{"compound": "bct indium", "system": "uniaxial [110] strain of +1.6%", "method": "PET-OMat-S (machine-learned potential)", "cell volume per atom [A^3/atom]": 27.5, "experiment": "unstrained In (I4/mmm): volume 26.14 Å³/atom (diffraction)"}
{"compound": "ordered Mg0.25Zn0.75O", "space_group": "Cmmm", "system": "uniaxial [100] strain of -1.2%", "method": "PBEsol", "cell volume per atom [A^3/atom]": 9.6}
{"compound": "ordered In0.5Ga0.5P", "space_group": "Cmmm", "method": "r2SCAN", "cell volume per atom [A^3/atom]": 24.2}
{"compound": "CdZn3Te3Se", "space_group": "Pmm2", "method": "Stillinger-Weber (force field)", "cell volume per atom [A^3/atom]": 28.2}